SevenNet-l3i5 (machine-learned potential) gives rhombohedral nickel trifluoride (R-3c, rhombohedral) a volume per atom of 11.7 A^3/atom. GGA-PBE predicts that the chromium rhodium germanide CrRhGe (Ima2, orthorhombic) has a volume per atom of 14.8 A^3/atom. r2SCAN+rVV10 predicts that the thallium bismuth molybdenum oxide TlBiMo2O6 (Pmm2, orthorhombic) has a volume per atom of 13.0 A^3/atom. PBE+D2 gives fluorite-type silica (Fm-3m, cubic) a volume per atom of 7.9 A^3/atom. Experiment gives SiO2 (P3121) a volume of 12.58 Å³/atom (diffraction). PET-OMAD-S (machine-learned potential) predicts that TaNbN2 (P-6m2) has a volume per atom of 10.4 A^3/atom. SevenNet-0 (machine-learned potential) gives Ti2C (Fd-3m) (-1% biaxial strain in the (001) plane) a volume per atom of 13.3 A^3/atom. GGA-PBEsol predicts that the strontium lithium iron oxide SrLiFeO3 (P2/m, monoclinic) has a volume per atom of 12.7 A^3/atom. GGA-PBE gives manganese (Im-3m, cubic) (at p = 3 GPa) a volume per atom of 10.9 A^3/atom. Experimentally, Mn (I-43m) at ambient pressure has a volume of 12.20 Å³/atom (diffraction).